Co4MoTi5 (P4/mmm, no. 123), (110) biaxial strain, ε = -0.75% by DFT-r2SCAN -> atomic volume 13.3 Å3/atom
SnTi3 (Pm-3m, no. 221) by vdW-DF-cx -> atomic volume 17.4 Å3/atom
GaZrSc2 (P4/mmm, no. 123) by DFT-r2SCAN -> atomic volume 21.3 Å3/atom
PtSnZr2Te8 (P3m1, no. 156) by rVV10 -> atomic volume 30.8 Å3/atom
AlGaIn2Sb3As (P1, no. 1) by MACE-MPA-0 (machine-learned potential) -> atomic volume 31.1 Å3/atom
Al2TiSr3O9 (P-3m1, no. 164), (0001) biaxial strain, ε = -0.5% by DFT-r2SCAN -> atomic volume 11.2 Å3/atom
SnCdK2S4 (I-42m, no. 121), (110) biaxial strain, ε = +1% by PET-MAD-S 1.6 (machine-learned potential) -> atomic volume 25.9 Å3/atom
Cu2Al (Cmc21) by r²SCAN-L -> atomic volume 13.0 Å3/atom
ZnMg2O3 (I4/mmm, no. 139) by DFT-r2SCAN -> atomic volume 9.4 Å3/atom
BiInCu (P63mc, no. 186) by DFT-PBEsol -> atomic volume 23.2 Å3/atom
Au5Mn (Cmmm, no. 65) by PET-OMat-S (machine-learned potential) -> atomic volume 17.5 Å3/atom
Ca3SrS4 (R-3m, no. 166) by SevenNet-0 (machine-learned potential) -> atomic volume 24.4 Å3/atom
AlGa2Sb3 (I-4m2, no. 119), uniaxial strain ∥ [100]: +3.6% by DFT-PBEsol -> atomic volume 29.3 Å3/atom
double perovskite MoMgBa2O6 by MACE-MPA-0 (machine-learned potential) -> atomic volume 13.8 Å3/atom
Ti2ZrN3 (P4/nmm, no. 129) by PET-OMat-S (machine-learned potential) -> atomic volume 10.6 Å3/atom
PbBrI (P21/m, no. 11) by rVV10 -> atomic volume 39.8 Å3/atom
Ga2Au2Ba (I4/mmm, no. 139), uniaxial strain ∥ [001]: +2.25% by DFT-HSE06 -> atomic volume 23.7 Å3/atom
MgO2 (Pa-3, no. 205) by DFT-PBEsol -> atomic volume 9.4 Å3/atom
Tl2NaRhF6 (Fm-3m) by DFT (LDA) -> atomic volume 14.2 Å3/atom; vs experiment: volume 15.49 Å³/atom (diffraction)
V2CGe (P63/mmc), at 3 GPa by PET-OMat-S (machine-learned potential) -> atomic volume 11.7 Å3/atom
GaAlNa2Se4 (I-42m, no. 121) by WC -> atomic volume 22.4 Å3/atom
InAl2Sn (Fm-3m) by LAK -> atomic volume 22.5 Å3/atom
InIr2Mg (P4/mmm, no. 123) by vdW-DF2 -> atomic volume 17.4 Å3/atom
wurtzite CdTe by SCAN -> atomic volume 34.9 Å3/atom; vs experiment: CdTe (F-43m): volume 34.01 Å³/atom (diffraction)